First-principles data

According to PBE, cubic Cu₁₂Sb₄S₁₃ [I4̄3m] has a volume of 19.4 Å³ per atom. Measurements on it find a volume of 19.00 Å³/atom (295 K, diffraction). At the r²SCAN-L level, AsI3 [R-3] shows a volume of 42.0 Å³ per atom. As measured, it has a volume of 40.19 Å³/atom (diffraction).